cubic Al1 Co1 Hf1 Ru1 [F-43m, No. 216], gallium atom occupying an aluminum lattice site, 1 out of 8 by rev-vdW-DF2 -> density of electronic states g(E) within roughly 0.4 eV on either side of the Fermi level 0.230 states/eV per atom
rhombohedral Ge11 Sn1 [R3, No. 146], neutral vacancy on the germanium sublattice (site 4 of 7), supercell size: 48 atoms by GFN1-xTB (tight binding) -> density of electronic states g(E) within roughly 0.4 eV on either side of the Fermi level 0.234 states/eV per atom
rhombohedral Ag2 Al7 La3 [R-3m, No. 166], lead atom occupying a silver lattice site, 1 out of 8 by r²SCAN -> density of electronic states g(E) within roughly 0.4 eV on either side of the Fermi level 0.361 states/eV per atom
tetragonal Mg5 Ni1 Zn4 (1 1 0) surface [P4/mmm, No. 123], thickness t = 9.0 Å by GGA-PBEsol (remark: doubtful: the cells may differ in a second way, such as a distortion that only some of them made, so their differences needn't come from the stated change) -> surface energy per unit area 0.91 J m-2
triclinic Ag1 F12 Ta2 [P-1, No. 2], two-dimensional structure, number of layers: 1 by HSE06+D3(BJ) (remark: doubtful: it includes the strain energy of another functional's geometry) -> formation energy from the elements -2.78 eV per atom
SrAu2In [P63/mmc], neutral H interstitial, 32-atom cell by r2SCAN+SOC -> density of electronic states g(E) within roughly 0.4 eV on either side of the Fermi level 0.407 states/eV per atom
monoclinic Pt3 S2 Se6 V1 [Pm, No. 6] by rVV10 -> density of electronic states g(E) within roughly 0.4 eV on either side of the Fermi level 0.408 states/eV per atom, spin polarisation near the Fermi level 52.10 %, maximum site-projected spin moment 1.344 Bohr magnetons
tetragonal Ag1 Ti1 Zr1 (1 0 0) surface [I4mm, No. 107], thickness t = 9.3 Å by GGA-PBEsol -> electron work function 3.55 eV
SrV3O8 [C2/m], (110) surface, 4.7 Å film by HISS -> E$_{vac}$ − E$_{CBM}$ 4.83 eV
tetragonal Bi1 Ca2 N1 Zn1 [P4/mmm, No. 123] by HSE -> density of electronic states g(E) within roughly 0.4 eV on either side of the Fermi level 0.083 states/eV per atom
CaFeOSe [P21] by HSE -> computed max. energy gap near E$_F$ 2.891 eV, computed energy gap between occupied and unoccupied states 2.891 eV, maximum site-projected spin moment 3.322 Bohr magnetons; vs lab value: CaFeOSe (Cmc21): ordered moment 3.52 μB (for Fe, 5 K, powder neutron diffraction); CaFeOSe (Pnma): optical gap 1.83 eV (taking the gap as indirect, at room temperature, by optical absorption, on a single crystal)
tetragonal Au1 Ca2 Si3 Zn4 [P-4m2, No. 115] by GGA-PBEsol -> density of electronic states g(E) within roughly 0.4 eV on either side of the Fermi level 0.251 states/eV per atom
monoclinic Cu2 S2 Se2 Si1 Zn1 [C2, No. 5], chlorine atom occupying a sulfur lattice site, 6.25% Cl-doped by r²SCAN -> computed energy gap between occupied and unoccupied states 0.000 eV
hexagonal Co3 Ga1 Sc2 (10-10) surface [P6$_3$/mmc, No. 194], thickness t = 12.9 Å by GGA-PBEsol -> density of electronic states g(E) within roughly 0.2 eV on either side of the Fermi level 1.246 states/eV per atom, spin polarisation near the Fermi level -22.80 %, maximum site-projected spin moment 0.808 Bohr magnetons
monoclinic In2 N6 Sc3 Y1 [C2, No. 5], mercury atom occupying an indium lattice site (site 1 of 2), 25% Hg-doped by r²SCAN -> total spin moment per cell 1 Bohr magnetons, maximum site-projected spin moment 0.181 Bohr magnetons
trigonal Al1 C1 N1 Zr3 [P-3m1, No. 164] by optB88-vdW -> density of electronic states g(E) within roughly 0.4 eV on either side of the Fermi level 0.392 states/eV per atom
tetragonal Pd9 Y2 Zr1 [P4/mmm, No. 123], neutral hydrogen at an interstitial site, supercell size: 24 atoms by r2SCAN+SOC -> density of electronic states g(E) within roughly 0.4 eV on either side of the Fermi level 0.220 states/eV per atom
monoclinic Pd1 Se3 Sn1 [C2/m, No. 12], aluminum atom occupying a palladium lattice site, 1 out of 6 by r2SCAN+rVV10 (remark: doubtful) -> substitution energy -0.12 eV
monoclinic Al1 Rb1 Se2 [C2/c, No. 15] by HSE -> formation energy from the elements -1.31 eV per atom
orthorhombic Cd2 S2 Se3 Zn3 (1 0 0) surface [Imm2, No. 44], thickness t = 8.0 Å by PET-OMAD-S+D3(BJ) (machine-learned potential) -> surface energy per unit area 0.63 J m-2
rhombohedral Mo4 Nb3 [R-3, No. 148], tungsten atom occupying a niobium lattice site, 1 out of 12 by HSE -> density of electronic states g(E) within roughly 0.4 eV on either side of the Fermi level 0.465 states/eV per atom
tetragonal ordered Cd$_{0.25}$Hg$_{0.75}$Se [I-42m, No. 121], bismuth atom occupying a selenium lattice site, 1 out of 16 by mBEEF (remark: doubtful: the moment doesn't fit the electron count, so bands are partly filled on this k-mesh) -> total spin moment per cell 0.752 Bohr magnetons, maximum site-projected spin moment 0.173 Bohr magnetons
monoclinic Mn1 Na2 S4 Ti1 [P2/m, No. 10], iron atom occupying a manganese lattice site, 1 out of 4 by GGA-PBEsol -> substitution energy 0.76 eV
Sr2Hf3S8 [C2/m] by rev-vdW-DF2 -> computed max. energy gap near E$_F$ 1.684 eV, computed energy gap between occupied and unoccupied states 1.684 eV